lutetium indium gallium oxide LuIn2GaO6 (R3, #146) by r2SCANh → calculated band gap 3.29 eV
Ni-Pd compound NiPd (P4mm, #99) by MACE-MPA-0 (machine-learned potential) → average volume per atom 13.3 A^3/atom
cesium hexafluoroniobate (R-3, #148) by optB88-vdW → calculated direct band gap 5.416 eV
beta-tetrabromosilane, +0.5% biaxial strain in the (100) plane by DFT (LDA) → calculated band gap 3.80 eV
hafnium ditelluride (P-3m1, #164) by rev-vdW-DF2 → density of states within about 0.2 eV of the Fermi energy 0.238 states/eV per atom, mean Fermi velocity ⟨vF⟩ 4.117 10⁵ m/s
niobium vanadium oxide NbVO5 (Cm, #8), +3% biaxial strain in the (001) plane by GW (G0W0@PBE) → calculated direct band gap 3.400 eV
Ag-Cu-Sn compound AgCu2Sn (P-6m2, #187) by PET-OMat-S (machine-learned potential) → lowest zone-center optical phonon frequency (negative if imaginary) 72.54 cm^-1
boron arsenide, sheet by DFT-PBEsol → average two-dimensional elastic modulus E2D 118.7 N/m
alpha-PbO2-type germania by rigid-ion Morse (force field) → average volume per atom 9.3 A^3/atom [experiment: GeO2 (P42/mnm): volume 9.23 Å³/atom (diffraction)]
ZrSiC2 (P6_3mc, #186) by DFT-PBEsol → electron band mass 0.45 m₀
zinc-blende ZnSe, -1% biaxial strain in the (111) plane by WC → average volume per atom 22.0 A^3/atom [experiment: unstrained ZnSe (F-43m): volume 22.55 Å³/atom (diffraction)]
CSn9 (I-4) by SevenNet-l3i5 (machine-learned potential) → single-crystal elastic constant C44 10.93 GPa, VRH Poisson's ratio 0.402, longitudinal wave velocity of the polycrystalline aggregate 3.146 km s⁻¹, transverse sound velocity vt of the polycrystalline aggregate 1.273 km s⁻¹, Debye temperature ΘD from the average sound velocity 136.4 K
hafnium tungsten titanium oxide HfWTi2O8 (Pm, #6) by DFT-r2SCAN → shortest bond length from W to its first coordination sphere 1.891 Å, maximum distance from W to its first-shell neighbors 2.040 Å
NiSi2 (Fm-3m), -0.75% biaxial strain in the (001) plane by DFT (LDA) → average volume per atom 12.6 A^3/atom [experiment: unstrained NiSi2 (Fm-3m): volume 13.17 Å³/atom (diffraction)]
B2CSe (P3m1) by rev-vdW-DF2 (remark: without LO-TO splitting) → ω_max(Γ) 952 cm^-1
VMoN2 (P-6m2) by LAK → density of states within about 0.2 eV of the Fermi energy 0.565 states/eV per atom
Pb2LaNbO6 (Pmm2) by MACE-MPA-0 (machine-learned potential) (remark: without LO-TO splitting) → ω_max(Γ) 826 cm^-1
GaB2AsSb2 (Imm2, #44) by WC → calculated band gap 0.41 eV
indium scandium aluminum nitride In2ScAl2N5 (R3m, #160), on the lattice of In2GaAl2N5 by DFT-PBEsol → calculated direct band gap 1.302 eV
anti-Ruddlesden-Popper Sr4Sb2O by mBJ → calculated band gap 1.52 eV
Ta2W2C3N (Fmm2, #42), -1.5% biaxial strain in the (001) plane by PET-MAD-S 1.6 (machine-learned potential) → energy relative to the unstrained structure 9.476 meV/atom, ⟨σ∥⟩ (tension positive) -9.678 GPa
Fe-Co-Ni compound Fe4Co3Ni (Im-3m, #229) by PET-OMat-S (machine-learned potential) → bulk modulus B0 167 GPa
tungsten molybdenum oxide WMoO4 (P-6m2, #187) by rev-vdW-DF2 → average volume per atom 11.5 A^3/atom
CuZn3O4 (Amm2) by MACE-MPA-0 (machine-learned potential) → average volume per atom 12.4 A^3/atom
lithium orthothiophosphate (I-42m, #121), +2% uniaxial strain along [110] by RPBE+D3 (remark: doubtful) → electron band mass 1.54 m₀
STO (P4mm, #99) by DFT-PBEsol → a-axis lattice constant 3.888 Å, lattice parameter c 3.903 Å, ρ 5.163 g/cm³, average nearest-neighbour interatomic distance 2.073 Å, shortest bond length from Sr to its first coordination sphere 2.708 Å, maximum distance from Sr to its first-shell neighbors 2.802 Å [experiment: SrTiO3 (cubic, Pm-3m): density 5.15 g/cm³]
Pd-Fe compound Pd3Fe (I4/mmm, #139) by rSCAN → magnetic moment 1.04 μB per atom [experiment: Pd3Fe (phase not stated): saturation moment per atom 1.09 μB (atomically ordered, extrapolated to 0 K and infinite field, magnetic induction)]
Pt5S7Se3 (P3m1, #156), -1.6% uniaxial strain along [1-100] by rev-vdW-DF2 → ⟨ε⊥⟩ 0.879 %
AlB2N3 (P6_3/mmc, #194), at 3 GPa by PBE+D3(BJ) (remark: doubtful) → hole effective mass (harmonic mean over directions) 2.522 m₀
α-SnO (P4/nmm), +1.2% biaxial strain in the (001) plane by rev-vdW-DF2 → lowest zone-center optical phonon frequency (negative if imaginary) 108.7 cm^-1
GeZrO3 (I4/m, #87), at 0.5 GPa by DFT-PBEsol → electron band mass 0.47 m₀
LiBiSn2O6 (R3), at 4 GPa by HSE06@PBE → calculated band gap 3.21 eV